Simulation summary

As measured, unstrained TiH2 (tetragonal, I4/mmm) has a density of 3.9 g/cm³. As measured, unstrained TiH2 (ε, face-centred tetragonal, I4/mmm) has a = 4.44 Å (face-centred tetragonal cell, cathodically formed hydride layer). r²SCAN predicts that tetragonal TiH$_{2}$ (-0.8% (001) biaxial strain) has a lattice constant a of 3.174 Å, a lattice constant c of 4.221 Å, a density of 3.896 g/cm³, a mean distance to the nearest neighbour of 1.906 Å, a shortest distance from Ti to its first shell of neighbours of 1.906 Å and a longest distance from Ti to its first shell of neighbours of 1.906 Å.
PBE+U predicts that LuCo2F8 in I-42m has a volume of 11.8 Å³ per atom.
PET-OMAD-S (machine-learned potential) gives zinc-blende SiGe in F-43m (-1.2% biaxial strain in the (110) plane) a volume of 20.9 Å³ per atom.
Experimentally, KTa0.5Nb0.5O3 (alloy) has a band gap of 3.6 eV. PBE0@PBE gives K$_{2}$TaNbO$_{6}$ in R3m, no. 160 a computed band gap of 4.66 eV.
MACE-MPA-0 (machine-learned potential) predicts that SnGeSi$_{2}$O$_{8}$ in Pm, no. 6 ([001] axis strained uniaxially by +1.6%) has a volume of 9.6 Å³ per atom.
When LiTaO3 (R3c) is measured, the volume is 10.56 Å³/atom (diffraction). PBE predicts that LiTaO$_{3}$ in C2/c, no. 15 has a volume of 12.3 Å³ per atom.
PBE predicts that HfTiO$_{4}$ in P$\bar{4}$m2, no. 115 has a lowest optical phonon at the zone centre (negative if imaginary) of -133.6 cm⁻¹ and a mean electronic relative permittivity of 6.624.
WC predicts that Mg3Cd3S4Se2 in Cm has a formation energy of -1.06 eV per atom.
PET-OMat-S (machine-learned potential) predicts that ordered AlTe0.25Se0.25S0.5 in Pm, monoclinic has a lowest optical phonon at the zone centre (negative if imaginary) of 53.07 cm⁻¹.
LDA predicts that YScGaN$_{3}$ in I4mm, no. 107 (remark: doubtful) has an electron effective mass of 0.24 electron masses.
Experiment gives MgTe (F-43m) a band gap of 3.4 eV (zincblende, direct, low temperature). PBE0@PBE predicts that MgTe in F$\bar{4}$3m, no. 216 has a computed band gap of 3.78 eV.
PBEsol predicts that LaGaAs in I$\bar{4}$m2, no. 119 (under biaxial strain of -3% in the (100) plane, other dimensions fixed) has a density of states within about 0.2 eV of the Fermi level of 0.292 states/eV per atom and a mean in-plane stress, positive in tension of -5.960 GPa.
PBEsol gives Fe$_{2}$Co$_{3}$Pt$_{3}$ in P$\bar{4}$m2, no. 115 (shear strain of +1.5% between the [001] and [100] directions) a mean distance to the nearest neighbour of 2.552 Å, a shortest distance from Fe to its first shell of neighbours of 2.534 Å and a longest distance from Fe to its first shell of neighbours of 2.690 Å.
PBE predicts that Ag$_{3}$Cu$_{3}$Sn$_{2}$ in R3m, no. 160 has a formation energy of 0.07 eV per atom.
PBE predicts that Ti$_{2}$InCN$_{2}$ in Cm, no. 8 (+2% [100] uniaxial strain, lateral dimensions fixed) (remark: doubtful: the average over energy may be far from the value at the Fermi level itself, and can even change the other way) has a density of states within about 0.4 eV of the Fermi level of 0.296 states/eV per atom.
r2SCANh gives HfSiO4 in Cmmm a computed smallest direct gap of 3.301 eV.
PBEsol predicts that La2TiInO6 in R-3 has a magnetic moment of 0.10 μB per atom.
WC gives Ba2FeNbO6 in P4/mmm (P4/mmm order with 33% unlike pairs) (remark: not the ground state) a volume of 13.2 Å³ per atom.
PBEsol gives TaSnC$_{2}$ in P$\bar{4}$m2, no. 115 a density of states at the Fermi level of 0.413 states/eV per atom and a mean Fermi velocity of 5.182 10⁵ m/s.
Experimentally, Cu0.5Ni0.5 (alloy, Fm-3m) has a Young's modulus of 200 GPa (film, homogeneous annealed foil, (111) texture, in-plane, microtensile test). PBE predicts that L10 NiCu in P4/mmm, no. 123 has a mean Fermi velocity of 2.785 10⁵ m/s, a shear modulus (Hill average) of 62.23 GPa, a Young's modulus (Hill average) of 166.2 GPa, an elastic constant C11 of 271.4 GPa, an elastic constant C12 of 89.81 GPa and an elastic constant C13 of 144.5 GPa.
In the lab, unstrained SiC (phase not stated) shows a density of 3160 kg/m³ (293 K, high purity). In the lab, unstrained SiC (α, 19-layer, P3m1) shows a = 3.073, c = 47.75 Å. PBEsol predicts that 18H-SiC in P3m1, no. 156 (+2% (11$\bar{2}$0) biaxial strain) has a lattice constant a of 3.122 Å, a lattice constant c of 46.27 Å, a density of 3.110 g/cm³, a mean distance to the nearest neighbour of 1.898 Å, a shortest distance from Si to its first shell of neighbours of 1.898 Å and a longest distance from Si to its first shell of neighbours of 1.928 Å.
RPBE gives hcp Ag in P6$_{3}$/mmc, no. 194 a density of states within about 0.2 eV of the Fermi level of 0.298 states/eV per atom and a mean Fermi velocity of 13.16 10⁵ m/s.
PBEsol gives HfTaN2 in P4/mmm a density of 14.70 g/cm³, a mean distance to the nearest neighbour of 2.219 Å, a lattice constant a of 3.138 Å, a lattice constant c of 4.445 Å and a mean distance from the Ta site to its 6 nearest neighbours of 2.220 Å.
LDA predicts that Ni$_{6}$InBi in Pmm2, no. 25 (remark: doubtful) has a density of states within about 0.2 eV of the Fermi level of 0.720 states/eV per atom.